First-principles data

DFT-PBEsol gives zincblende beryllium selenide a compression modulus of 81 GPa. As measured, BeSe (F-43m) has a bulk modulus of 92 GPa (zincblende).
DFT-PBEsol gives the niobium molybdenum nitride NbMo3N4 in P-6m2, No. 187 a single-crystal elastic constant C33 of 781.9 GPa, a single-crystal elastic constant C44 of 252.4 GPa, a ν_H of 0.236, a polycrystalline longitudinal sound velocity of 8.687 km s⁻¹, an isotropic aggregate V_S of 5.103 km s⁻¹ and a θ_D from the mean sound velocity of 781.4 K.
DFT (LDA) gives AuCu3-type ScIn3 in Pm-3m an electronic density of states near the Fermi level (within about 0.2 eV) of 0.467 states/eV per atom.
GFN1-xTB (tight binding) predicts that BN in F-43m (+1.5% biaxial strain in the (001) plane) has a calculated minimum direct band gap of 9.396 eV. In the lab, BN (hexagonal (h-BN), P63/mmc) shows a smallest direct gap of 6.45 eV (film, doped, 300 K, photocurrent excitation spectroscopy).